Calculated properties

We ran HSE06@PBE on monoclinic ZrO2 and found that its calculated minimum direct band gap is 5.610 eV. Experiment gives it a smallest direct gap of 5.3 eV (monoclinic, electron energy loss spectroscopy). When AgCrSeTe (Cm) is calculated with LDA, the cell parameter a is 6.535 angstrom, the lattice constant b is 3.773 angstrom, the unit cell dimension c is 7.347 angstrom, the density ρ is 7.035 g/cm³, the average nearest-neighbor distance ⟨d_NN⟩ is 2.590 angstrom and the average bond length from Se to its 6 closest atoms is 2.616 angstrom. When a sheet of ordered Hf0.5Zr0.5S2 (C2/m, No. 12) (layer number N = 1) is calculated with r2SCAN+D3(BJ), the cleavage energy E_cl is 0.33 J/m². We ran LDA on AgInS2(11-20) surface (R-3m, No. 166) (film thickness 5.7 Å) (remark: doubtful: it includes the strain energy of another functional's geometry) and found that its surface energy is 0.89 J/m². When Pd3Pt3SiGe2 (Pm, No. 6) is calculated with PBE (remark: doubtful: it includes the strain energy of another functional's geometry), the energy of mixing ΔE_mix (reference states: PdPtGe and PdPtSi, both in space group P1) is 2.678 meV per atom. When MnFePt6 (Fm-3m, No. 225) is calculated with LDA (remark: not the ground state), the DOS within ~0.4 eV of E_F is 0.964 states/eV per atom, the spin polarization near the Fermi level is -5.82 % and the largest atomic spin magnetic moment is 3.564 μB. We ran PET-OMat-S (machine-learned potential) on the (10-10) surface of Zr2NbN3 (P-3m1) (5.5 Å film) and found that its surface energy is 2.18 J/m². When the (11-20) surface of Al2GaP2As (P3m1) (5.9 Å film) is calculated with LDA, the ionization potential (IP) is 5.52 eV. We ran r²SCAN on ordered PbZr0.5Ti0.5O3(010) surface (Amm2, No. 38) (film thickness 4.0 Å) and found that its ionization potential (IP) is 5.19 eV. We ran PBE on tin replacing antimony (Sn_{Sb}) in cuprostibite (Cu2Sb) (25% Sn substitution) and found that its DOS within ~0.4 eV of E_F is 0.316 states/eV per atom. We ran PET-OMat-S+D3(BJ) (machine-learned potential) on a neutral vacant magnesium site (Va_{Mg}) in ordered Mg0.25Cd0.5Zn0.25S (Pm, No. 6) (32-atom supercell at -1.2% equibiaxial strain in (001) ({10-10} in the parent's Miller-Bravais indices), pure elements as reservoirs) and found that its E_f is 5.58 eV. We ran PBE+D3(BJ) on a sheet of Sc2Te3 (R-3m, No. 166) (layer number N = 1) and found that its electron affinity (EA) is 4.76 eV.